r²SCAN+D3(BJ) run on CsRb2MgBr5 (Immm, orthorhombic), (100) in-plane biaxial strain of +0.75% finished: static relative permittivity = 6.3
GGA-PBEsol run on La2YGa (P4/mmm) finished: lowest zone-center optical phonon frequency (negative if imaginary) = -36.88 cm^-1
r²SCAN run on ordered Mg0.5Cd0.25Zn0.25Te (P-4m2, tetragonal) finished: formation energy per atom = -0.80 eV per atom
GGA-PBEsol run on LuY2N3 (Imm2) finished: hole conductivity effective mass (directional harmonic mean) = 1.512 mₑ, Voigt–Reuss–Hill shear modulus = 34.03 GPa, Young's modulus E in the Hill approximation = 93.47 GPa, ν (Hill average) = 0.373, longitudinal sound speed in the polycrystalline material = 5.168 km/s
GGA-PBEsol run on ZrTaAl (Imma, orthorhombic) (remark: without LO-TO splitting) finished: maximum zone-center phonon frequency (no LO-TO splitting) = 424 cm^-1
r²SCAN run on YZrIr2Al (I-4m2, tetragonal), -1.2% axial strain in the [001] direction (remark: without LO-TO splitting) finished: maximum zone-center phonon frequency (no LO-TO splitting) = 331 cm^-1
r²SCAN+rVV10 run on Zr3SSeTe4 (P3m1), -2% biaxial strain in the (0001) plane (remark: without LO-TO splitting) finished: maximum zone-center phonon frequency (no LO-TO splitting) = 294 cm^-1
MS-B86bl run on hexagonal close-packed titanium finished: volume per atom = 17.4 Å³ per atom [measured: volume 17.66 Å³/atom (diffraction)]